First-principles data

Zr3SnN (Cmcm) | the Boltzmann equation for a metal (on r2SCAN's electron-phonon coupling, with PBEsol's spin-orbit correction) | r2SCAN electron mean free path at 300 K, including any spin-orbit correction: 6.1 nm | ρ_ph(300 K): 34.38 μΩ·cm | 300 K resistivity of 8-nm-wide square nanowires from r2SCAN, corrected for spin-orbit interaction where applicable: 24.4 μΩ·cm | Drude relaxation time at 300 K (r2SCAN, with any spin-orbit correction): 12.6 fs | resistivity anisotropy ρ_max/ρ_min (r2SCAN, with any spin-orbit correction): 4.56 | phonon-limited resistivity at 300 K along the most conductive direction (r2SCAN, with any spin-orbit correction): 17.16 μΩ·cm
SnWO4 (Pnna) | strained cells' levels (r2SCAN, without spin-orbit coupling) | electron deformation potential: 3.9 eV
LiSnF3 (lithium tin fluoride) (P21/c, #14) | HSE06 | calculated minimum direct band gap: 3.97 eV
Au2Ta4O11 (gold tantalum oxide) (Cc, #9) | r2SCAN | formation energy: -2.41 eV atom⁻¹
SrTiGeO5 (P21/c, #14) | r2SCAN | mean atomic volume: 12.8 Å^3/atom; vs expt.: volume = 12.75 Å³/atom (diffraction)
PrMgGa3 (Cmcm) | phonons alone in r2SCAN, at 300 K | electron mean free path λ at 300 K (r2SCAN): 5.1 nm
monoclinic ferric arsenate | r2SCAN+U | maximum on-site magnetic moment: 3.90 Bohr magnetons | J_s: 0.00 T | energy advantage of parallel spin alignment over the best alternative arrangement: -34 meV per magnetic atom; vs expt.: ordered moment = 4.01 μB (for Fe, 4.2 K, time-of-flight neutron powder diffraction)
Pd6Ag3Te (palladium silver telluride) (P2/m, #10) | r2SCAN | mean atomic volume: 16.3 Å^3/atom
HgCdSeS (R3m) | r2SCAN+rVV10 | mass density: 6.53 g cm⁻³ | E_hull (compound itself excluded from the hull): 37 meV/atom | cohesive energy: 2.45 eV atom⁻¹
magnesium metaphosphate (C2/c, #15) | HSE06 | calculated minimum direct band gap: 7.89 eV
Ba3Ta4O12 (Im-3m) | Boltzmann equation in the hybrid HSE06 | relative coherence contribution to the lattice thermal conductivity at 300 K (BTE, HSE06): 5.47 % | average phonon broadening relative to mode frequency at 300 K from the BTE with the HSE06 hybrid functional: 1.17 %
Pt2InGa (Pmmn), wavelength: 1200, thickness: 10 | r2SCAN, for the best-conducting or the mean polarisation (remark: above a zero of ε1 at 9.46 eV that is too damped to count) | energy of the lowest-lying plasmon mode for the most conducting or the mean polarization: 13.17 eV